## β-sodium azide
HSE06 results
computed least direct gap: 5.81 eV

## indium gallium telluride (InGaTe2) [C2/m]
r²SCAN results
electronic permittivity by r2SCAN: 8.03

## Na3AsS3 (sodium thioarsenite) [R3c]
PBE results
computed least direct gap: 2.27 eV

## cubic perovskite potassium magnesium hydride
r²SCAN results
density: 1.73 g/cm³
energy above competing phases: -34 meV/atom
cohesive energy: 2.27 eV/atom

## P1 Si2 Th6 [I4/mcm]
r²SCAN results
volume: 26.9 Å³ per atom

## lithium calcium manganese nitride (Li5Ca3MnN6) [Pnma]
r²SCAN results
formation energy: -0.64 eV per atom

## CaCl2 [Fm-3m]
r2SCAN+rVV10 results
volume: 24.7 Å³ per atom
experimental value: CaCl2 (Pnnm): volume 28.09 Å³/atom (diffraction)

## MoS2 (molybdenum disulfide) [Cm]
PBE results
density: 4.12 g/cm³
energy above competing phases: 109 meV/atom
cohesive energy: 4.93 eV/atom
experimental value: MoS2 (P63/mmc): cohesive energy 5.13 eV per atom (heats of formation); MoS2 (molybdenite, P63/mmc): density 5.06 g/cm³

## cesium lead manganese fluoride (Cs2PbMnF6) [Fm-3m]
r2SCANh results
computed least direct gap: 4.59 eV
density: 5.64 g/cm³

## LiBiMo2O8 [I-4m2]
r²SCAN results
volume: 14.7 Å³ per atom

## intermetallic Ti2TaMo [F-43m]
r2SCAN+rVV10 results
formation energy: -0.04 eV per atom

## tetragonal Mn2Sb [P4/nmm]
r2SCAN+rVV10 results
remark: the magnetic order is undecided
largest atomic moment: 4.19 μB
magnetisation: 0.20 T
size of the spin polarisation at Fermi level: 54 %
lead of parallel spins over the best other order: -67 meV per magnetic atom
experimental value: ordered moment 2.13 μB (Cu2Sb type, for Mn, Mn I site), saturation magnetisation 0.29 T (293 K)

## Sr2FeMoO6 (SFMO) [C2/m]
r2SCAN+U results
density: 5.61 g/cm³
experimental value: Sr2FeMoO6 (double perovskite, P4/mmm): density 5714 kg/m³

## sodium terbium oxide (NaTbO2) [I41/amd]
r²SCAN results
density: 6.48 g/cm³
energy above competing phases: -120 meV/atom

## hexagonal yttrium phosphate
r²SCAN results
density: 3.58 g/cm³
energy above competing phases: 50 meV/atom
cohesive energy: 6.40 eV/atom
experimental value: YPO4 (xenotime (zircon type), I41/amd): density 4.307 g/cm³ (299 K, X-ray density, X-ray diffraction)

## Sr2LaVO6 [Cmc21]
r²SCAN results
density: 4.67 g/cm³
energy above competing phases: 3 meV/atom
cohesive energy: 6.17 eV/atom

## K2NaGaAs2 [Ibam]
r2SCAN+rVV10 results
magnetic moment: 0.00 μB per atom

## intermetallic TaCoOsBe [F-43m]
r²SCAN results
density: 14.14 g/cm³
cohesive energy: 6.39 eV/atom
states at Fermi level: 0.04 per eV per atom

## strontium cobalt palladium oxide (Sr3CoPdO5) [C2221]
r2SCAN+U results
formation energy: -2.16 eV per atom

## V3GaN [Cmcm], no spin
r²SCAN results
formation energy: -0.77 eV per atom

## Ti2WB6 [P6/mmm]
r²SCAN results
density: 7.46 g/cm³
energy above competing phases: 48 meV/atom
cohesive energy: 6.87 eV/atom
states at Fermi level: 0.27 per eV per atom

## rubidium cobalt oxide (Rb2CoO3) [C2/m]
r2SCAN+rVV10 results
formation energy: -1.48 eV per atom

## intermetallic VCuZn2Ga2 [C2/m]
r²SCAN results
shear modulus: 36 GPa
Young's modulus: 96 GPa

## Cs3Bi2Br9 (cesium bismuth bromide) [R3m]
HSE06 results
computed band gap: 3.32 eV
experimental value: Cs3Bi2Br9 (P-3m1): band gap 2.5 eV

## cubic sodium selenoantimonate [I-43m]
r2SCAN+rVV10 results
bulk modulus: 24 GPa

## potassium barium magnesium arsenide (KBaMg3As3) [P4/nmm]
HSE06 results
computed band gap: 1.42 eV

## Cl4 I1 K1 Ti2 [C2/m]
r2SCAN+U results
computed least direct gap: 2.28 eV

## CsGeI3 (cesium germanium iodide) [R3m]
HSE06 results
magnetic moment: 0.00 μB per atom

## Ag1 Ir1 O8 S2 [C2/m]
r²SCAN results
volume: 12.6 Å³ per atom

## LiYSn [Pnma]
r²SCAN results
bulk modulus: 56 GPa

## nickel arsenide (Ni9As) [P-1]
PBE results
formation energy: -0.05 eV per atom

## Mn6ZnSiC2 [Fm-3m]
r²SCAN results
volume: 12.3 Å³ per atom